{"formula": "cubic Mg2FeH6", "sg": "Fm-3m", "case": "strained +6.75% in shear between [110] and [001]", "xc": "DFT-PBEsol", "computed band gap [eV]": 1.75}
{"formula": "cubic PtLi7", "sg": "Fm-3m", "xc": "MS-B86bl", "remark": "doubtful: the k-mesh, or the interpolation on it, may be too coarse", "density of states within about 0.2 eV of the Fermi level [states/eV per atom]": 0.345}
{"formula": "tetragonal TiNb2Cd", "sg": "P42/mmc", "xc": "HISS", "density of states within about 0.2 eV of the Fermi level [states/eV per atom]": 0.918}
{"formula": "Sn2Ge3Se2Te3", "sg": "Imm2", "case": "+1.5% uniaxial strain along [001]", "xc": "DFT-HSE06", "computed smallest direct gap [eV]": 0.279, "energy relative to the unstrained cell [meV/atom]": 0.530, "uniaxial stress, positive in tension [GPa]": 0.409}
{"formula": "tetragonal Sc2Cu11AuIn2", "sg": "I4/mmm", "xc": "DFT-r2SCAN", "remark": "doubtful: it includes the strain energy of another functional's geometry", "energy of formation [eV/atom]": -0.09}
{"formula": "trigonal BaIrSiO6", "sg": "P312", "case": "strained +6.75% in shear between [0001] and [11-20]", "xc": "DFT-PBEsol", "remark": "doubtful", "energy relative to the unstrained cell [meV/atom]": 6.213, "shear stress [GPa]": 2.044}
{"formula": "tetragonal K2NaLaF6", "sg": "I4/m", "case": "-1.5% (001) biaxial strain", "xc": "DFT-r2SCAN", "energy relative to the unstrained cell [meV/atom]": 2.290, "mean in-plane stress, positive in tension [GPa]": -1.074}
{"formula": "tetragonal TiTaNiGe5", "sg": "P4/mmm", "xc": "WC", "remark": "doubtful: it includes the strain energy of another functional's geometry", "energy of formation [eV/atom]": -0.06}
{"formula": "HfZrTiN3", "sg": "Cm", "xc": "LAK", "remark": "doubtful: it includes the strain energy of another functional's geometry", "energy relative to the P2/m order [meV/atom]": -7.642}
{"formula": "Pb2SnS3", "sg": "P-3m1", "xc": "DFT-HSE06", "remark": "doubtful", "computed band gap [eV]": 0.51}
{"formula": "monoclinic Cu2Al2SeTe3", "sg": "C2", "xc": "DFT-r2SCAN", "volume [Å³/atom]": 25.9}
{"formula": "orthorhombic Cu2CdSiSe2Te2", "sg": "Fmm2", "case": "-1.5% (100) biaxial strain", "xc": "DFT-HSE06", "lattice constant a [Å]": 8.486, "lattice constant b [Å]": 8.374, "lattice constant c [Å]": 11.25, "density [g/cm³]": 5.658, "mean distance to the nearest neighbour [Å]": 2.443, "shortest distance from Cu to its first shell of neighbours [Å]": 2.443}
{"formula": "tetragonal IrRhZnAl", "sg": "P42/mmc", "xc": "rev-vdW-DF2", "remark": "doubtful", "density of states within about 0.4 eV of the Fermi level [states/eV per atom]": 0.341}
{"formula": "tetragonal Na2LiAsSe4", "sg": "I-4", "xc": "TASK", "mean electron mass [m_e]": 0.76}
{"formula": "TiMo2S2Se4", "sg": "P3m1", "xc": "rev-vdW-DF2", "density of states within about 0.2 eV of the Fermi level [states/eV per atom]": 0.283}
{"formula": "tetragonal KInSe2", "sg": "I-42d", "xc": "DFT-HSE06", "mean electron mass [m_e]": 0.28}
{"formula": "MgLuPd4In2", "sg": "R-3m", "case": "+0.75% uniaxial strain along [0001]", "xc": "PET-MAD-S 1.6 (machine-learned potential)", "energy relative to the unstrained cell [meV/atom]": 0.422, "uniaxial stress, positive in tension [GPa]": 1.058}
{"formula": "Tl3WO3F3", "sg": "R3", "case": "at 2 GPa", "xc": "DFT-r2SCAN", "hole mass (harmonic mean over directions) [m_e]": 2.155}
{"formula": "tetragonal AgLiCdSiS4", "sg": "I-4", "xc": "evGW0@r²SCAN", "computed band gap [eV]": 3.28}
{"formula": "trigonal NaLiZnS2", "sg": "P3m1", "case": "+1.5% (0001) biaxial strain", "xc": "rSCAN", "computed smallest direct gap [eV]": 2.317, "experimental value": "unstrained NaLiZnS2 (alloy, P-3m1): band gap 3.41 eV (UV-Vis transmission)"}
{"formula": "trigonal Hg2Zn2SeTe3", "sg": "P3m1", "xc": "SevenNet-0+D3(BJ) (machine-learned potential)", "shear modulus (Hill average) [GPa]": 9.78, "Young's modulus (Hill average) [GPa]": 27.41, "elastic constant C11 [GPa]": 58.24, "elastic constant C12 [GPa]": 41.89, "elastic constant C13 [GPa]": 35.92, "elastic constant C33 [GPa]": 73.76}
{"formula": "orthorhombic La2AlSi", "sg": "Amm2", "case": "-3% (010) biaxial strain", "xc": "DFT-r2SCAN", "volume [Å³/atom]": 26.5}
{"formula": "orthorhombic TiSiO4", "sg": "Pmmm", "case": "-1% (001) biaxial strain", "xc": "rigid-ion Morse (force field)", "energy relative to the unstrained cell [meV/atom]": 3.474, "mean in-plane stress, positive in tension [GPa]": -6.030}
{"formula": "trigonal Cd2Zn6S5Te3", "sg": "P3m1", "xc": "DFT-PBEsol", "energy of formation [eV/atom]": -0.54}